Calculated properties

HfZrTi2O8 [C222, #21]; vdW-DF; volume 13.4 Å³ per atom
Pb3HfZr2O9 [P3m1, #156]; SevenNet-l3i5 (machine-learned potential); volume 15.1 Å³ per atom
Pb2SnS2Se [Imm2, #44], -2% uniaxial strain along [100]; LDA; volume 24.7 Å³ per atom
CaF2-type cobalt disilicide, +1% uniaxial strain along [111]; PET-OMAD-S (machine-learned potential); volume 12.5 Å³ per atom; vs experimental value: unstrained CoSi2 (Fm-3m): volume 12.87 Å³/atom (diffraction)